DFT results

[HSE06] ε-iron monosilicide (#198), -1.5% uniaxial strain along [110]: theoretical VBM–CBM gap = 1.4 eV; vs expt.: unstrained FeSi (cubic B20, P213): band gap = 0.07 eV (single crystal, 10 K, infrared reflectivity with Kramers-Kronig analysis)
[HSE06+D3(BJ)] C14H8S6 (P21/c), at 2 GPa: theoretical VBM–CBM gap = 1.5 eV
[evGW0@r2SCAN] As₂SnTeSe₄ (#1), on the lattice of Sb2SnTeSe4: theoretical VBM–CBM gap = 2.0 eV
[r2SCAN] Nb₅Te₄ (#87), +2.25% shear strain between [001] and [100]: theoretical VBM–CBM gap = 0.0 eV
[HSE06] NbW₃Ni₄Ge₄ (#6), +1.5% biaxial strain in the (001) plane: theoretical VBM–CBM gap = 0.0 eV
[LDA] TeAsBr (#156), on the lattice of TeAsI: theoretical VBM–CBM gap = 0.9 eV
[TASK] C₃S₈ (#2): theoretical VBM–CBM gap = 1.9 eV
[HSE06] IrGa₄Al (#140), -1.2% biaxial strain in the (001) plane: theoretical VBM–CBM gap = 0.0 eV
[HSE06] ScAl2Ga2N5 (I-4m2), +1% biaxial strain in the (001) plane: theoretical VBM–CBM gap = 3.7 eV
[HSE06] MgPb3TeSe3 (P1), on the lattice of MgCd3TeSe3: theoretical VBM–CBM gap = 0.4 eV
[GW (G₀W₀@r2SCAN)] potassium trisulfide (#36), +2.4% uniaxial strain along [100]: theoretical VBM–CBM gap = 3.2 eV
[DD-r2SCANH] MgBe₃Se₄ (#215): theoretical VBM–CBM gap = 4.1 eV
[HSE06] YMn₃Ga₉ (#12), on the lattice of YMn3Al9: theoretical VBM–CBM gap = 0.0 eV
[PBEsol] cubic perovskite LaCuO₃, at 8 GPa: theoretical VBM–CBM gap = 0.0 eV
[TM] Hg₄SSe₂Te (#121): theoretical VBM–CBM gap = 0.0 eV
[DD-r2SCANH] C₂H₃P (#36), at 4.5 GPa: theoretical VBM–CBM gap = 4.2 eV
[HSE06] Pb₄CdS₃Se₂ (#139), +2.4% uniaxial strain along [001]: theoretical VBM–CBM gap = 0.8 eV
[r2SCAN] Cu₂B₂S₃Se (#7), +3% uniaxial strain along [100]: theoretical VBM–CBM gap = 1.9 eV
[r2SCAN+D3(BJ)] C₁₁H₁₃ClN₂O (#2), +1% uniaxial strain along [100]: theoretical VBM–CBM gap = 3.3 eV
[HSE06] GaAl₂P₃ (#156): theoretical VBM–CBM gap = 2.1 eV
[SG4] Cu₂Ga₂Sn (#164), on the lattice of Rh2Ga2Sn: theoretical VBM–CBM gap = 0.0 eV
[PBEsol] BaCaCuZn₄Ge₃ (#115), -1.5% biaxial strain in the (001) plane: theoretical VBM–CBM gap = 0.0 eV
[PBEsol] L12 Ni₃Fe (#221), +4.5% biaxial strain in the (111) plane, other dimensions held: theoretical VBM–CBM gap = 0.0 eV
[HSE06] Zr₅Sn₂C₃ (#166): theoretical VBM–CBM gap = 0.0 eV